Within mBJ, TiFeO3 in R3c (+1% biaxial strain in the (0001) plane) is found to have a magnetic moment per atom of 0.00 μB per atom.
Sr2CaMoO6 in Fm-3m (at 4 GPa) was studied in GGA-PBE (remark: doubtful), where its reciprocal of the direction-averaged inverse hole effective mass equals 1.509 m_e.
Within PBE+D3(BJ), B2NP in Pmm2 (at 1.5 GPa) (remark: doubtful: the gap is so narrow that the bands may be inverted) is found to have an average electron effective mass of 0.57 m_e.
Mo2S3Se in P3m1 was studied in PBE+D3(BJ), where its theoretical electronic band gap equals 0.70 eV. As measured, Mo2S3Se (alloy, P63/mmc) has an optical gap of 1.79 eV (1 layer, photoluminescence).
Ag2CdMg in P4/mmm was studied in GGA-PBE, where its DOS within ~0.2 eV of EF equals 0.263 states/eV per atom.
A 2D sheet of NbMoSe4 was studied in GGA-PBE, where its DOS within ~0.2 eV of EF equals 0.629 states/eV per atom.
Pt4Ni4Ge3Si5 in Pm (+2.4% uniaxial strain along [010]) was studied in GGA-PBEsol, where its DOS within ~0.4 eV of EF equals 0.283 states/eV per atom, its total energy per atom referenced to zero strain equals 2.799 meV per atom and its uniaxial normal stress (compression negative) equals 2.665 GPa.
Within r²SCAN, CsFeBr4 in P4/mmm (on the lattice of RbFeBr4) is found to have a highest spin moment of any atom of 3.783 μB.